DFT results

DFT (PBE) predicts that SSe2Sn6Te3 [C2, no. 5] (lattice fixed to that of Pb6SSe2Te3) (remark: doubtful: the gap is so narrow that the bands may be crossed or inverted) has a calculated energy gap of 0.06 eV.

r2SCAN meta-GGA gives RbHgSe [Cmcm] a calculated energy gap of 0.00 eV.

DFT (PBEsol) gives beta′-AgZn [Pm-3m, no. 221] (+2% uniaxial deformation along [111]) a calculated energy gap of 0.00 eV. In experiments on unstrained AgZn (phase not stated), the band gap is 0 eV (metallic, no gap).

DFT (PBEsol) predicts that AlIn2N4Sc [P3m1, no. 156] (lattice fixed to that of In2GaAlN4) has a calculated energy gap of 0.97 eV.

HSE06 hybrid DFT predicts that LaO3Sc [P-3m1, no. 164] has a calculated energy gap of 4.62 eV. When LaO3Sc (Pnma) is measured, the band gap is 6.0 eV (onset of optical conductivity).

DFT (PBE) gives Sn3Si7 [R3m] (+3% uniaxial strain along [11-20]) a calculated energy gap of 0.00 eV.

PBE0 predicts that Hf2Ti2S7Se [Cm] has a calculated energy gap of 1.45 eV.

r2SCAN meta-GGA gives Bi2Rb3 [C2/c, no. 15] a calculated energy gap of 0.00 eV.

HSE06 hybrid DFT gives ScIn3N4 [P3m1] a calculated energy gap of 1.59 eV.

DFT (PBE) gives C2SiSn [P63mc, no. 186] (P3m1 ordering, 50% unlike pairs) a calculated energy gap of 1.59 eV.

DFT-LDA gives ZrNi3 [Pm-3m] a calculated energy gap of 0.00 eV.

HSEsol predicts that a sheet of ScInSb2Se6 has a calculated energy gap of 1.12 eV.

DFT-LDA predicts that KLaO6Ti2 [Amm2, no. 38] has a calculated energy gap of 1.81 eV.

HSE06@PBE gives AlAs2Ga2P [Imm2, no. 44] a calculated energy gap of 1.84 eV.

GW (G₀W₀@PBE) gives Cl2CsI [R-3m, no. 166] a calculated energy gap of 4.41 eV.

DFT (PBEsol) predicts that Fe3MnN [P4/mmm, no. 123] has a calculated energy gap of 0.00 eV.